First-principles data

DFT-r2SCAN gives YSc2Al3N6 in Cm an effective mass of electrons of 0.39 m₀. In the lab, unstrained CdTe (F-43m) shows a volume of 34.01 Å³/atom (diffraction). DFT-r2SCAN predicts that rocksalt cadmium telluride (-1.5% [110] uniaxial strain) has a mean atomic volume of 28.0 Å³/atom. DFT-PBEsol gives TiMo₂SnS₈ in C2/m (remark: without LO-TO splitting) a highest-frequency Γ mode without LO–TO splitting of 384 cm⁻¹. DFT-PBEsol gives TaSbO₅ in P2/m a directional harmonic mean hole mass ⟨1/mh*⟩⁻¹ of 1.600 m₀, a shear modulus (VRH average) of 99.47 GPa and an isotropic Young's modulus in the Voigt–Reuss–Hill (VRH) scheme of 253.9 GPa. DFT-r2SCAN predicts that NbMo3N4 in P2/m (on the lattice of HfMo3N4) has an avg. NN distance rNN of 2.194 Å and an average nearest-neighbor distance at the 6-coordinate Nb site of 2.213 Å. DFT-r2SCAN gives KScAg₄O₄ in I4̄m2 (under 20 GPa pressure) an effective mass of electrons of 0.36 m₀. DFT-PBEsol gives Hg₂SSe in R3m a shear modulus (VRH average) of 14.80 GPa, an isotropic Young's modulus in the Voigt–Reuss–Hill (VRH) scheme of 40.75 GPa, an elastic constant C11 of 80.39 GPa, an elastic constant C12 of 44.42 GPa, an elastic constant C13 of 39.95 GPa and an elastic constant C33 of 87.39 GPa. DFT-r2SCAN predicts that InAlN₂ in P6̄m2 (remark: doubtful) has an E_f of -0.50 eV per atom. GW (G0W0 from PBEsol) predicts that ScInN₂ in P4/mmm (under 3 GPa pressure) has a computed bandgap of 1.09 eV. DFT-PBEsol predicts that CaZrPd₄Bi₂ in R3̄m (under 8 GPa pressure) has an average DOS within approximately ±0.2 eV of the Fermi level of 0.267 states/eV per atom. LAK predicts that HfZrVRe₃ in P6₃mc (+3% biaxial strain in (0001), no Poisson relaxation) has a computed bandgap of 0.00 eV. DFT-PBEsol gives Zr3CN2 in C2/m a mean atomic volume of 12.1 Å³/atom. PET-OMAD-S (machine-learned potential) predicts that ZnTiIr₂ in Fm3̄m (-0.8% equibiaxial strain in (111)) has a ΔE vs. the undeformed cell of 2.658 meV atom⁻¹ and an average in-plane normal stress (+ tensile, − compressive) of -3.902 GPa. DFT (LDA) gives LiCuCl₂ in R3̄m (under 9 GPa pressure) a directional harmonic mean hole mass ⟨1/mh*⟩⁻¹ of 1.254 m₀. DFT-PBEsol predicts that gallium(III) oxide in Pbcn (+2.4% equibiaxial strain in (001)) has a longest Ga–neighbour distance in the first coordination sphere of 2.198 Å and a strain component in the direction normal to (001) of -1.811 %. AM05 predicts that VW₃ in Cmmm (+1.6% equibiaxial strain in (010)) has an average DOS within approximately ±0.2 eV of the Fermi level of 0.483 states/eV per atom, a mean carrier speed at the Fermi energy of 5.935 10⁵ m/s, a ΔE vs. the undeformed cell of 10.69 meV atom⁻¹ and an average in-plane normal stress (+ tensile, − compressive) of 7.036 GPa. DFT-PBEsol gives Cd₂InVO₆ in C2/m (+2% [001] uniaxial strain) a longest In–neighbour distance in the first coordination sphere of 2.183 Å and an average transverse strain of -0.723 %. DFT-PBE predicts that Hf₃Mn₈Al in R3m has a net magnetization of 0.00 μB/atom. LDA+U predicts that HfGeSi2O8 in I-4m2 has a computed bandgap of 1.31 eV. DFT-PBE predicts that Mn₃Fe₃GaGe in P4mm (+1.5% equibiaxial strain in (001)) has an average DOS within approximately ±0.2 eV of the Fermi level of 0.748 states/eV per atom, a degree of spin polarisation around EF of 25.28 %, a maximum local spin moment of 2.106 μ_B, a ΔE vs. the undeformed cell of 2.402 meV atom⁻¹ and an average in-plane normal stress (+ tensile, − compressive) of 1.921 GPa. DFT-r2SCAN predicts that BaSrZr₂O₆ in Imm2 has a computed bandgap of 3.97 eV. MACE-MPA-0 (machine-learned potential) predicts that SnMoN₂Br₂ in P6̄m2 has an E_f of -0.04 eV per atom. PBE+D3(BJ) predicts that gadolinium oxybromide in P4/nmm has a net magnetization of 2.33 μB/atom. DFT-PBE predicts that Pb₂Ge₂SeTe₃ in Pmmm has a mean atomic volume of 30.5 Å³/atom. PBE0@PBE gives Sn₆Ge₂SSe₅Te₂ in Pm a computed minimum direct band gap of 1.959 eV. MACE-MPA-0 (machine-learned potential) predicts that SnWO₅ in Pmc2₁ (+1% [001] uniaxial strain) has a mean atomic volume of 17.5 Å³/atom. Experimentally, unstrained NaMnO2 (P-1) has an ordered moment of 2.92 μB (for Mn, neutron powder diffraction). DFT-r2SCAN predicts that sodium manganese dioxide in P1̄ (-3.6% equibiaxial strain in (001)) has a maximum local spin moment of 3.600 μ_B. DFT-r2SCAN gives WPb₂ in P6₄22 a bulk elastic modulus of 104 GPa. rev-vdW-DF2 gives AlB₂P₃ in Cmcm (under 1 GPa pressure) a lattice parameter along the a axis of 3.376 Å, a unit-cell parameter b of 18.30 Å, a c of 6.706 Å, a crystallographic density Dx of 2.269 g/cm3, an avg. NN distance rNN of 1.914 Å and a min. B–1NN distance of 1.845 Å. SevenNet-0 (machine-learned potential) gives Fe2Co2Ni in R3m (-4.5% biaxial strain in the (0001) plane, other dimensions held) a ΔE vs. the undeformed cell of -38.20 meV atom⁻¹ and an average in-plane normal stress (+ tensile, − compressive) of 0.604 GPa. GW (G0W0 from PBE) gives BaPbTiSnO₆ in F4̄3m a computed minimum direct band gap of 3.968 eV. PET-MAD-S 1.6+D3(BJ) (machine-learned potential) predicts that Cd₃HgZn₂Se₆ in P3m1 (-0.75% equibiaxial strain in (0001)) has a ΔE vs. the undeformed cell of 0.851 meV atom⁻¹ and an average in-plane normal stress (+ tensile, − compressive) of -0.671 GPa.